Simulation summary

According to PBE, a neutral O vacancy (site 4 of 4) in Sn2GeSiO8 (space group Cmm2) (24-atom cell, from the pure elements) (remark: doubtful: it includes the strain energy of another functional's geometry) has a formation enthalpy of 3.98 eV.
According to HSE06@PBE, a sheet of HfS2 has an electron affinity χ of 4.75 eV.
According to r2SCAN, RuCoSi2 (space group P21) (remark: doubtful: it includes the strain energy of another functional's geometry) has an enthalpy of formation of -0.56 eV per atom.
According to HSE06@PBE, the neutral F vacancy (V(F)) in LiF (32-atom cell) has a calculated maximum bandgap in the neighbourhood of the Fermi energy of 7.023 eV, a calculated energy gap between occupied and unoccupied states of 2.338 eV, a total spin magnetic moment of the cell of 1 μ_B and a maximum local spin moment of 0.025 μ_B. As measured, undoped LiF (Fm-3m) has a band gap of 13.6 eV (direct).
At the LAK level, the (001) surface of rock-salt YN (space group Fm-3m) (14.6 Å film) (remark: doubtful: it includes the strain energy of another functional's geometry) shows a surface energy per unit area of 1.05 J m⁻².
At the PBEsol level, the RuIr2 (0001) surface (space group P-3m1, trigonal) (6.7 Å film) shows a DOS near E_F (about ±0.2 eV) of 1.311 states/eV per atom.
At the EAM (force field) level, MgAu2Al (space group P6_3/mmc, hexagonal) (remark: without LO-TO splitting) shows a top zone-centre optical mode of 295 cm⁻¹.
According to PBE, B substituting for C (site 2 of 2) in Hf2ZrC3 (space group Immm) (1 in 15) has a DOS near E_F (about ±0.4 eV) of 0.166 states/eV per atom.
According to WC, the (11-20) surface of CuPt-ordered InAlP2 (space group R3m) (4.0 Å film) (remark: doubtful: it includes the strain energy of another functional's geometry) has a surface energy per unit area of 0.67 J m⁻².
According to LDA, neutral O in an interstitial position (O(i)) in AlSb (32-atom cell) has a maximum atomic displacement in the host lattice of 0.701 angstrom.
According to PBE+D3(BJ), a two-dimensional crystal of GaTeCl (space group Pnnm, orthorhombic) (1 layer) has a cleaving energy of 0.26 J m⁻².
At the PBE level, the neutral Ni vacancy (V(Ni)) in CoNi2Si6 (space group P-3m1, trigonal) (36-atom cell) shows an average outward movement of the atoms coordinating the defect site of -0.109 angstrom and a maximum atomic displacement in the host lattice of 0.136 angstrom.
According to r2SCAN, AgPt (space group P4/mmm, tetragonal) has a bulk modulus K of 173 GPa.
According to PBE, the B1 ZrN (001) surface (9.2 Å film) has an electron work function of 2.14 eV. Experiment gives ZrN (Fm-3m) a work function of 3.9 eV.
According to LDA, the AgIn (11-20) surface (space group P-6m2, hexagonal) (7.9 Å film) (remark: doubtful) has a DOS near E_F (about ±0.2 eV) of 0.311 states/eV per atom.
According to optB88-vdW, the ZrSnS4 (110) surface (space group Imma, orthorhombic) (7.7 Å film) has an ionization potential (IP) of 6.39 eV.
According to PBEsol, the (0001) surface of trigonal Te (space group P3121) (9.9 Å film) has a nearest-neighbor distance averaged over all atoms of 2.805 angstrom and a geometric slab thickness excluding atomic radii of 7.294 angstrom.
At the SevenNet-l3i5 (machine-learned potential) level, the TiVO4 (100) surface (space group Cmmm, orthorhombic) (12.8 Å film) shows a surface energy per unit area of 0.39 J m⁻².
According to PBEsol, BaMnO3 (space group Pm-3m, cubic) has a maximum local spin moment of 2.198 μ_B. Experimentally, BaMnO3 (P63/mmc) has an ordered moment of 1.31 μB (for Mn, 1.7 K, neutron powder diffraction).
According to HSE06@PBE, Ca3AsPO8 (space group R3m, rhombohedral) has a calculated bandgap of 6.43 eV.
According to MACE-MPA-0+D3(BJ) (machine-learned potential), YSc3O6 (space group R3, rhombohedral) has a volume of 12.4 Å^3/atom.
At the PBEsol level, neutral interstitial As (As(i)) in Ni2AsSb (space group P-6m2, hexagonal) (32-atom cell) shows a maximum atomic displacement in the host lattice of 2.078 angstrom.
At the PBEsol level, the WMo3 (100) surface (space group C2/m, monoclinic) (4.4 Å film) shows a surface energy per unit area of 3.08 J m⁻².
At the PBE level, substitutional B on the C site (B(C)) in Ge7C (space group P-3m1, trigonal) (16.7% B) shows a DOS near E_F (about ±0.4 eV) of 0.106 states/eV per atom.
According to PBEsol, In substituting for Si (6-fold site) in IrPtSi2 (space group P21/m) (1 in 16) has a DOS near E_F (about ±0.4 eV) of 0.176 states/eV per atom.
According to HSE06@PBE, a sheet of PbO (space group P4/nmm) (4 layers) has a calculated smallest direct gap of 2.943 eV. As measured, bulk PbO (P4/nmm) has a smallest direct gap of 2.84 eV (300 K, optical absorption).
At the SevenNet-0 (machine-learned potential) level, Li2Ag2SO (space group Immm, orthorhombic) shows a volume of 18.0 Å^3/atom.
According to PBEsol, the neutral N vacancy (V(N)) (site 1 of 4) in InAl3N4 (space group P3m1, trigonal) (32-atom cell, from the pure elements) has a formation enthalpy of 5.36 eV.
At the r2SCAN+rVV10 level, In substituting for Sn in Ba2SnTiO6 (space group Fm-3m) (1 in 4) shows a calculated maximum bandgap in the neighbourhood of the Fermi energy of 3.324 eV and a calculated energy gap between occupied and unoccupied states of 0.000 eV.
According to HSE06, the (11-20) surface of Al2CS (space group R3m) (5.2 Å film) (remark: doubtful: the step to a band edge, which was taken from another method's bands, may not hold here) has a calculated smallest direct gap of 0.725 eV.
At the r2SCAN+rVV10 level, the (0001) surface plane of low quartz (SiO2) (10.9 Å film) shows an electron affinity χ of 4.40 eV. Experiment gives SiO2 (amorphous) an electron affinity of 0.9 eV (298 K).
According to r2SCAN, a two-dimensional crystal of TiSnS2Se2 has a lattice parameter a of 3.614 angstrom, a cell parameter along the b axis of 6.428 angstrom and a z_max − z_min of the atomic positions of 2.965 angstrom.